Computed values

At the LDA level, Bi2Mo2O9 (P21/c) shows a unit cell dimension a of 11.655 Å, a lattice parameter b of 10.647 Å, a unit cell dimension c of 16.477 Å and a lattice angle β of 134.59 °. At the r2SCAN+D3 level, Cd4P2I3 (Pbca) shows a unit cell dimension a of 12.623 Å, a lattice parameter b of 12.928 Å and a unit cell dimension c of 12.708 Å. Experiment gives Cd4P2I3 (Pbca) a = 12.654, b = 12.89, c = 12.725 Å (diffraction, on the paper's own axes).